We ran LDA on the (100) surface of LaRhNiGa2 in P4/nmm (8.5 Å film) and found that its calculated energy gap is 0.00 eV. When TiRuRhAl(110) surface in F-43m (10.6-Å-thick slab) is calculated with r²SCAN-L, the WF is 4.39 eV. We ran PBEsol on La5NS4 in I4/mmm and found that its DOS near EF (about ±0.2 eV) is 0.449 states/eV per atom, its VRH shear modulus G is 46.14 GPa, its Young's modulus E in the Hill approximation is 118.3 GPa, its second-order elastic constant C11 is 148.7 GPa, its second-order elastic constant C12 is 90.82 GPa and its second-order elastic constant C13 is 32.37 GPa. We ran MACE-MPA-0 (machine-learned potential) on TaNb2(001) surface in I4/mmm (19.7-Å-thick slab) and found that its surface energy σ is 2.16 J m⁻². We ran SCAN+rVV10 on CrRh2(0001) surface in P6_3/mmc (6.4-Å-thick slab) and found that its DOS near EF (about ±0.2 eV) is 0.641 states/eV per atom. When Sr2MgS3(10-10) surface in P-3m1 (14.0-Å-thick slab) is calculated with HISS, the ionization potential (IP) is 5.22 eV. We ran r2SCAN on Ni2B in I4/mcm and found that its lattice parameter a is 4.927 Å and its c lattice constant is 4.214 Å. As measured, Ni2B (I4/mcm) has a = 4.99, c = 4.244 Å (CuAl2 type). When the (10-10) surface of K2MnGeF6 in R-3 (5.2 Å film) is calculated with PBEsol, the E_vac − E_CBM is 1.56 eV. We ran HSE06 on ScNiAl2(001) surface in Cmcm (6.6-Å-thick slab) and found that its WF is 3.99 eV. We ran r²SCAN+D3(BJ)-ATM on the (100) surface of ZnSeF in C2 (13.6 Å film) (remark: doubtful: it includes the strain energy of another functional's geometry) and found that its surface energy σ is 0.40 J m⁻². We ran TM on L10 CoNi(110) surface in P4/mmm (5.1-Å-thick slab) and found that its total magnetic moment per atom is 1.29 μ_B/atom. We ran r2SCAN on Mn2Rh3Ge(11-20) surface in P-3m1 (8.5-Å-thick slab) and found that its WF is 4.54 eV. We ran LDA on ordered Zr4Mo0.5W0.5Ge3 in I-42m and found that its DOS near EF (about ±0.4 eV) is 0.632 states/eV per atom. When the (100) surface of Mg4Ag3 in I4/mmm (6.6 Å film) is calculated with r2SCAN, the ⟨dNN⟩ is 2.784 Å, the extent of the slab's atomic coordinates along the surface normal is 5.713 Å and the minimum distance between any two atoms is 2.772 Å. We ran r²SCAN+rVV10 on a two-dimensional structure of ordered Hf0.75Ti0.25SSe in Cm (2L) and found that its E_vac − E_CBM is 5.52 eV. We ran HSE06 on the Mg_Zn defect in BaIrNiZn in R3m (substituted fraction x = 1/8) and found that its DOS near EF (about ±0.4 eV) is 0.404 states/eV per atom. When Ba4Zn2As2BiSb in Pm is calculated with SevenNet-0 (machine-learned potential), the bulk modulus B0 is 27 GPa. When the neutral Vac_Zr defect in Zr3Ti3GeSi2 in P31m (27-atom supercell, referenced to the pure elements) is calculated with HSE06 (remark: doubtful: it includes the strain energy of another functional's geometry), the formation energy E_f is 4.98 eV. When Cs2InCrI6(110) surface in Fm-3m (16.6-Å-thick slab) is calculated with r2SCAN (remark: not the ground state), the largest single-site spin moment (m_max) is 3.312 μB. We ran PET-OMAD-S (machine-learned potential) on KNCO in R3m and found that its V/N is 19.9 Å³ per atom. We ran r2SCAN on wurtzite ZnO in P63mc and found that its lattice parameter a is 3.243 Å and its c lattice constant is 5.221 Å. Measurements on it find a = 3.25, c = 5.21 Å. We ran SG4 on the (100) surface of AuAg5Zn6 in C2/m (20.3 Å film) (remark: doubtful: the k-mesh, or the interpolation on it, may be too coarse) and found that its WF is 4.56 eV. When the Ag_Ca defect in Ca2TeF2 in I4/mmm (substituted fraction x = 1/10) is calculated with r2SCAN, the ΔE_sub is 4.75 eV. We ran HSE06 on a slab model of the (110) surface of Ta2NbRu2Cu (approximately 8 Å thick, with Ir on the outermost Ru sites) and found that its WF is 4.28 eV. We ran SCAN on the neutral Vac_Pd defect (4-fold site) in PdAgO2 in C2/m (24-atom supercell) (remark: doubtful: the moment doesn't fit the electron count, so bands are partly filled on this k-mesh) and found that its calculated largest Eg near the Fermi energy is 0.324 eV and its calculated energy separation between the highest filled and lowest empty states is 0.000 eV. When orthorhombic SrSnO3(001) surface in Pnma (11.4-Å-thick slab) is calculated with HSE06, the ionization potential (IP) is 6.97 eV. Experiment gives SrSnO3 (Pnma) an ionisation energy of 7.923 eV (film, 11 nm, in situ UPS). When ordered Ba0.5Sr0.25Ca0.25Se in P2/m is calculated with DD-r²SCANH, the calculated largest Eg near the Fermi energy is 3.447 eV and the calculated energy separation between the highest filled and lowest empty states is 3.447 eV. When InAl2Sb3(100) surface in C2 (13.3-Å-thick slab) is calculated with PBEsol+D3, the E_vac − E_CBM is 3.86 eV. When SnPtS4 in P3m1 is calculated with HSE06@PBE, the calculated largest Eg near the Fermi energy is 1.358 eV and the calculated energy separation between the highest filled and lowest empty states is 1.358 eV. We ran PET-OMat-S (machine-learned potential) on the neutral Vac_Ge defect in FeGe2 in P4_2/mnm (24-atom supercell, Ge-rich conditions) and found that its formation energy E_f is 2.54 eV. When Sc3Ir2Zn in P4/mmm is calculated with HSE12, the calculated energy gap is 0.00 eV. We ran LDA on a neutral W vacancy (site 1 of 2) in WMoS2Te2 in Pm (24-atom cell) and found that its calculated energy separation between the highest filled and lowest empty states is 0.000 eV.